First-principles data

Formula; Space group; System; observed; Method; Remark; Result
Rb2PdO2; Cmc21; (010) surface, 22.3 Å film; -; MS1; -; VBM depth below vacuum 1.67 eV
Al3Ir; P4_2/mnm; Pt_Ir, 1 out of 8; -; optB88-vdW; doubtful: it includes the strain energy of another functional's geometry; substitution energy E_sub 0.51 eV
Nb8Ge; Fmmm; Ge_Nb^× (next to 2 Ge and 12 Nb), 36 atoms/cell; -; HSE06; -; average DOS within approximately ±0.4 eV of the Fermi level 0.723 states/eV per atom
L10 FeNi; P4/mmm; -; FeNi (alloy, Fm-3m): ordered moment 2.6 μB (for Fe, neutron diffuse scattering); AM05; -; "average DOS within approximately ±0.4 eV of the Fermi level 0.827 states/eV per atom; spin polarization around the Fermi energy -37.37 %; largest atomic spin magnetic moment 2.638 μB"
TiZr2Si2; P4/mbm; (1 0 0)-oriented surface, t_film = 6.8 Å; -; PBEsol+DMFT; -; "max. long-lived d moment (PM state) 0.547 μB; max. d-shell μ_inst 1.712 μB; m*/m_band 1.240"
NbTaZrN; P4/nmm; -; -; HSE06; -; "average DOS within approximately ±0.4 eV of the Fermi level 0.482 states/eV per atom; excess enthalpy over a mechanical mixture of P4/nmm ZrNb2N and P4/nmm ZrTa2N -4.605 meV atom⁻¹"
GaCd2CuS4; Cm; -; -; HSE03; -; theoretical energy band gap 0.95 eV
CsSrSbBr6; P312; (11-20) surface, 15.2 Å film; -; vdW-DF2; doubtful: it includes the strain energy of another functional's geometry; γ_surf 0.18 J m-2
La5CaS8; I-4; Gd_La (site 1 of 2), 1 out of 10; -; PBEsol; -; "lattice parameter a 8.548 Å; c lattice constant 8.595 Å; ⟨dNN⟩ (dopant site, 8-fold coordination) 2.920 Å; relative variation of the volume per atom -0.914 %"
LaPtPdAl2; P4/nmm; neutral Al vacancy (5-fold site), 30-atom cell, from the pure elements; -; HSE06; doubtful: it includes the strain energy of another functional's geometry; formation enthalpy 1.87 eV
Y2PTe; R-3m; -; -; r2SCAN+SOC; -; "average DOS within approximately ±0.2 eV of the Fermi level 0.369 states/eV per atom; mean Fermi velocity ⟨vF⟩ 5.945 10⁵ m/s"
Ca3Ni7B2; C2/m; Co substituting for Ni (12-fold site), 1 in 21; -; r2SCAN; -; substitution energy E_sub 0.67 eV
SnAu3Ag5; Imm2; -; -; PET-OMAD-S (machine-learned potential); -; bulk modulus B 118 GPa
double perovskite RhLa2MgO6; -; (0 1 0)-oriented surface, t_film = 11.2 Å; -; r2SCAN; -; "average nearest-neighbor distance 2.056 Å; vertical distance between the film's topmost and bottommost nuclei 10.37 Å; shortest interatomic distance d_min 1.914 Å"
Ga2In4As5Sb; P1; V_In^× (site 1 of 4), 24-atom cell, chemical potentials of the pure elements; -; PBEsol; doubtful; formation enthalpy 3.02 eV
MoWSSe3; P2/m; two-dimensional structure, 2 monolayers; -; HSE06+D3; -; theoretical direct band gap 1.925 eV
YHf4Ru5; P4/mmm; -; -; HSE06; -; average DOS within approximately ±0.2 eV of the Fermi level 0.178 states/eV per atom
Ru12MoW3; Pmm2; V_W^× (site 3 of 3), 32 atoms/cell; -; rev-vdW-DF2; -; average DOS within approximately ±0.4 eV of the Fermi level 0.995 states/eV per atom
HfZrSi2C4; P3m1; -; -; SCAN; -; "photon energy at which the absorption coefficient reaches 10 μm⁻¹ 1.256 eV; power reflection coefficient at 589 nm 27.76 %; refractive index at 589 nm 2.850; extinction coefficient at 589 nm 0.979; refractive index at 193 nm 2.687; extinction coefficient at 193 nm 2.118"
Pd7Ag5; Pmm2; Li substituting for Pd (site 1 of 5), 1 in 21; -; HISS; -; average DOS within approximately ±0.4 eV of the Fermi level 0.350 states/eV per atom
TaB2 (tantalum diboride); I4_1/amd; (1 0 0)-oriented surface, t_film = 4.8 Å; TaB2 (P6/mmm): work function 4.06 eV (extrapolated to 0 K from linear high-temperature dependence); HISS; -; work function φ 5.40 eV
HgAl5Nb6Hf3; Cmmm; small pair separation; -; HSEsol; doubtful: it includes the strain energy of another functional's geometry; binding energy Eb of the defect pair (negative for attraction) -0.021 eV
Rh2Ni3; R-3m; (0001) surface, 10.3 Å film; -; LDA (VWN); doubtful: it includes the strain energy of another functional's geometry; γ_surf 2.65 J m-2
Co3IrRu; -; (010) slab, around 7 Å in thickness, indices relative to the ordered structure's axes; -; r2SCAN; -; "average DOS within approximately ±0.2 eV of the Fermi level 0.995 states/eV per atom; spin polarization around the Fermi energy -15.21 %; largest atomic spin magnetic moment 2.123 μB"
Hg2Cd3Se5; Cm; Ag_Cd (site 2 of 2), 1 out of 9; -; HSE06; doubtful: it includes the strain energy of another functional's geometry; substitution energy E_sub 2.08 eV
FeY2C4; Ibam; V_C^× (7-fold site), 28 atoms/cell; -; HSE06; -; average DOS within approximately ±0.4 eV of the Fermi level 0.248 states/eV per atom
Al2Ga5As2Sb5; P1; As_Sb^× (site 2 of 5), 28-atom cell, chemical potentials of the pure elements; -; PBEsol; -; formation enthalpy -0.35 eV
CuAu2Pd5; Pbam; Au_Cu^×, 32-atom cell, chemical potentials of the pure elements; -; PBEsol; -; formation enthalpy 0.15 eV
AlCr4; I4/m; (1 1 0)-oriented surface, t_film = 4.5 Å; -; rMGGAC; doubtful; magnetic moment per atom 0.18 Bohr magnetons per atom
IrBa2O4; I4/mmm; (0 0 1)-oriented surface, t_film = 19.8 Å; -; r2SCAN; -; "average nearest-neighbor distance 2.226 Å; vertical distance between the film's topmost and bottommost nuclei 17.48 Å; shortest interatomic distance d_min 2.011 Å"
KTaO3 (potassium tantalate); Cmmm; H_i^×, 30-atom cell, chemical potentials of the pure elements; -; WC; doubtful: it includes the strain energy of another functional's geometry; formation enthalpy 0.90 eV
Ni5Pd4Co7; Pmm2; -; -; HISS; doubtful: the cell isn't fully relaxed; "average DOS within approximately ±0.4 eV of the Fermi level 0.315 states/eV per atom; spin polarization around the Fermi energy -30.68 %; largest atomic spin magnetic moment 2.578 μB"